Simulation summary

- Al3B3N5P [P3m1]: rev-vdW-DF2 electronic density of states near the Fermi level (within about 0.4 eV) 0.066 states/eV per atom
- α-Ti [P63/mmc], +1% uniaxial strain along [1-100]: PET-OMAD-S (machine-learned potential) strain-induced change in total energy 0.737 meV atom⁻¹, uniaxial stress (tension positive) 0.993 GPa
- cubic ZrO2 [Fm-3m], at 3 GPa: rigid-ion Morse (force field) volume 10.9 Å^3/atom; vs measured: ZrO2 (Fm-3m) at ambient pressure: volume = 11.34 Å³/atom (diffraction)
- Sn2Hf2S7Se [P3m1], at the lattice parameters of Sn2Pt2S7Se: DFT-LDA (remark: doubtful: the gap is so narrow that the bands may be crossed or inverted) calculated Eg 0.07 eV
- gallium yttrium nitride (Ga3YN4) [P-43m]: GFN1-xTB (tight binding) longitudinal wave velocity of the polycrystalline aggregate 4.364 km s⁻¹, transverse sound velocity vt of the polycrystalline aggregate 2.148 km s⁻¹, ΘD (elastic) 317.6 K
- PtAgCuAl intermetallic [Pmmm]: SCAN calculated Eg 0.00 eV
- zirconium manganese oxide (ZrMn9O15) [Cm]: r2SCAN meta-GGA magnetic moment 1.48 μB/atom
- 312 MAX phase Ti3C2Ge: MACE-MPA-0 (machine-learned potential) (remark: without LO-TO splitting) highest Γ-point phonon frequency 673 cm⁻¹; vs measured: highest zone-centre phonon = 664 cm⁻¹ (highest Raman-active mode, A1g, Raman spectroscopy)
- MnFe2Pd2Ni7 intermetallic [P4mm], (001) plane strained biaxially by +1%: GGA-PBEsol unit cell dimension a 3.634 angstrom, lattice parameter c 10.52 angstrom, ρ 9.446 g cm⁻³, average distance from each atom to its closest neighbor 2.491 angstrom, shortest bond length from Fe to its first coordination sphere 2.436 angstrom, largest Fe–ligand distance in the first coordination shell 2.573 angstrom
- ScIn2AlO6 [R3]: r2SCAN meta-GGA E_form -2.65 eV per atom
- BaTiO2S [P4/mmm]: GGA-PBEsol E_form -2.47 eV per atom
- Ta3GeSi5 [Cm]: GGA-PBE ρ 9.288 g cm⁻³, average distance from each atom to its closest neighbor 2.693 angstrom, unit cell dimension a 8.898 angstrom, unit-cell edge length b 3.300 angstrom, lattice parameter c 9.911 angstrom, lattice angle β of the conventional cell 111.8 degrees
- H2TiTeO6 [R-3]: GGA-PBE E_form -1.33 eV per atom
- Re3V3Pt2 intermetallic [P-6m2]: revPBE (remark: doubtful: it includes the strain energy of another functional's geometry) E_form -0.20 eV per atom
- TaNb7C8 [P2/m]: GGA-PBEsol E_form -0.65 eV per atom
- NbPbS2 [P63/mmc]: PBE+SOC (remark: doubtful) electronic density of states near the Fermi level (within about 0.2 eV) 0.355 states/eV per atom
- Sn2SSe [Fd-3m]: MS2 (remark: doubtful: it includes the strain energy of another functional's geometry) E_form -0.39 eV per atom
- LuMn6Sn4Ge2 [P6/mmm]: GGA-PBE electronic density of states near the Fermi level (within about 0.4 eV) 0.553 states/eV per atom, spin polarization P close to the Fermi level -12.18 %, highest spin magnetic moment among all atomic sites 2.140 μ_B
- titanium platinum silicide (TiPt6Si6) [P6/mmm], at 10 GPa: GGA-PBE highest spin magnetic moment among all atomic sites 0.002 μ_B, spin polarization P close to the Fermi level 5.07 %
- barium zirconium titanium oxide (Ba2ZrTiO6) [Fm-3m]: r2SCAN meta-GGA calculated Eg 2.78 eV; vs measured: Ba2ZrTiO6 (alloy, Pm-3m): band gap = 3.3 eV (diffuse reflectance)
- lithium aluminum sulfide (LiAlS2) [P3m1], (0001) plane strained biaxially by +1.5%: GGA-PBEsol (remark: without LO-TO splitting) highest Γ-point phonon frequency 553 cm⁻¹
- Zr4N4Cl3Br, 2D sheet: GGA-PBEsol (remark: doubtful) conduction band minimum below the vacuum level 4.72 eV
- HfCoCuAl intermetallic [Pmm2]: r2SCAN meta-GGA electronic density of states near the Fermi level (within about 0.2 eV) 0.636 states/eV per atom, average Fermi velocity 3.827 10⁵ m/s
- cesium manganese nickel iodide (Cs2MnNiI6) [P-3m1], [1-100] axis strained uniaxially by -2.4%: GGA-PBE unit cell dimension a 8.153 angstrom, lattice parameter c 6.894 angstrom, ρ 4.696 g cm⁻³, average distance from each atom to its closest neighbor 3.053 angstrom, shortest bond length from Mn to its first coordination sphere 2.869 angstrom, largest Mn–ligand distance in the first coordination shell 2.885 angstrom
- lanthanum yttrium nitride (LaY3N4) [Cmmm], +2% biaxial strain in (001), no Poisson relaxation: GGA-PBEsol (remark: doubtful: the gap is so narrow that the bands may be crossed or inverted) calculated smallest valence-to-conduction band gap at the same k-point 0.149 eV
- lead titanium oxide (PbTiO3) [Amm2], (100) plane strained biaxially by -3%: PBE0 calculated Eg 3.86 eV
- Sn2GeC [P-4m2], +2% biaxial strain in (001), no Poisson relaxation: rSCAN electronic density of states near the Fermi level (within about 0.2 eV) 0.093 states/eV per atom
- titanium platinum nickel silicide (Ti2PtNiSi2) [Pmn21], (010) plane strained biaxially by -1.5%: SevenNet-l3i5 (machine-learned potential) volume 14.0 Å^3/atom
- Li3InN2 [I41/amd]: PET-OMat-S+D3(BJ) (machine-learned potential) (remark: without LO-TO splitting) highest Γ-point phonon frequency 948 cm⁻¹
- CO2 [C2]: HSE06@PBE calculated Eg 10.02 eV
- scheelite-type LuVO4: GGA-PBEsol ρ 7.138 g cm⁻³, average distance from each atom to its closest neighbor 1.822 angstrom, unit cell dimension a 4.963 angstrom, lattice parameter c 10.95 angstrom, ⟨dNN⟩ (Lu site, 8-fold coordination) 2.310 angstrom; vs measured: LuVO4 (zircon-type, I41/amd): density = 6.266 g/cm³ (single crystal, 296 K, X-ray density, single-crystal X-ray diffraction)
- Co [Fm-3m]: revPBE electronic density of states near the Fermi level (within about 0.2 eV) 1.204 states/eV per atom, average Fermi velocity 3.664 10⁵ m/s, spin polarization P close to the Fermi level -74.57 %, modulus of rigidity (Hill average) 95.39 GPa, aggregate Young's modulus Y (VRH) 246.6 GPa, elastic modulus C11 272.5 GPa; vs measured: Young's modulus = 199.7 GPa (β (fcc), 298 K), C11 = 225 GPa (298 K); Co (hcp (A3), P63/mmc): shear modulus = 79.92 GPa